Calculated properties

With r²SCAN+D4, we obtain for Ta3Te2 (tantalum telluride) (space group #115) an atomic volume of 24 Å³ per atom. With r²SCAN+rVV10, we obtain for La2ZrO5 (space group Pnma) an atomic volume of 16 Å³ per atom. Calculations on Bi8In3Nb4MoO28 (space group P1) with r2SCAN yield an atomic volume of 14 Å³ per atom. Calculations on Na2MgSnTe4 (space group I-42m) with r²SCAN+rVV10 yield an atomic volume of 31 Å³ per atom. Calculations on Na8Tl7Ni8SbF48 (space group P3) with HSE06 yield an atomic volume of 14 Å³ per atom. Calculations on CaPbO2 (calcium lead oxide) (space group #59) with r²SCAN+rVV10 yield an atomic volume of 19 Å³ per atom. With r2SCAN, we obtain for Zr2CoP (zirconium cobalt phosphide) (space group #11) an atomic volume of 17 Å³ per atom. Calculations on stibnite Sb2S3 with r²SCAN+rVV10 yield an atomic volume of 25 Å³ per atom. In the lab, it shows a volume of 24.25 Å³/atom (diffraction). With r²SCAN+U, we obtain for CaCoOTe (space group P63mc) an atomic volume of 21 Å³ per atom. Calculations on orthorhombic CaZrO3 with r²SCAN+U yield an atomic volume of 13 Å³ per atom. In experiments on it, the volume is 12.87 Å³/atom (diffraction). With r2SCAN, we obtain for Al2ZrO5 (aluminum zirconium oxide) (space group #63) an atomic volume of 11 Å³ per atom. With r2SCAN, we obtain for SnMoO4 (tin molybdenum oxide) (space group #109) an atomic volume of 12 Å³ per atom. Calculations on Fe7Al3 (space group R-3m) with r2SCAN yield an atomic volume of 12 Å³ per atom. Calculations on Cu2CdS2 (copper cadmium sulfide) (space group #164) with r²SCAN+rVV10 yield an atomic volume of 16 Å³ per atom. With r²SCAN+U, we obtain for Li4V5O10 (space group P1) an atomic volume of 9 Å³ per atom. Calculations on In3Se4 (space group R-3m) with vdW-DF3-opt2 yield an atomic volume of 25 Å³ per atom.